- MgZnO2 [P3m1], (11-20) surface, 6.5 Å film: optB86b-vdW theoretical band gap 2.24 eV [experiment: Mg0.5Zn0.5O (alloy): band gap 4.5 eV (film, metastable solid solution)]
- scacchite (MnCl$_2$) [R$\bar{3}$m, rhombohedral]: LDA (VWN)+U (remark: not the ground state) theoretical band gap 3.03 eV
- W$_2$Mo (010) surface [Cmmm, orthorhombic], 9.5 Å film: PW91 theoretical band gap 0.00 eV
- Si3C2Ge [C2221], (110) surface, 9.1 Å film: DFT (PBE) theoretical band gap 0.48 eV
- Y3Se2S [Immm]: DFT (PBE) theoretical band gap 0.00 eV
- ordered W$_{0.5}$Mo$_{0.5}$Te$_2$ [Pmma, orthorhombic], free-standing 2D crystal, 1 layer: HSE06@PBE theoretical band gap 1.62 eV
- 4H-SnS2 [P63mc], sheet, 3 layers: HSE06@PBE theoretical band gap 2.11 eV [experiment: bulk SnS2 (4-layer polytype, P63mc): band gap 2.22 eV (optical absorption)]
- tetrarooseveltite (BiAsO$_4$), (001) slab, 5.8 Å film: DFT (PBEsol) theoretical band gap 2.66 eV
- CdHgZnSe$_3$ (11$\bar{2}$0) surface [P3m1, trigonal], 6.3 Å film: HSE06 hybrid DFT theoretical band gap 2.17 eV
- Cs$_2$TiCl$_4$Br$_2$ (110) surface [Imm2, orthorhombic], 12.0 Å film: DFT (PBE) theoretical band gap 1.79 eV
- In$_2$GaP$_3$ [I$\bar{4}$m2, tetragonal]: PBE+D3(BJ) theoretical band gap 0.64 eV
- chalcopyrite CuGaSe2 [I-42d], (110) surface, 6.0 Å film: DFT (PBE) theoretical band gap 0.77 eV [experiment: bulk CuGaSe2 (chalcopyrite, I-42d): band gap 1.68 eV]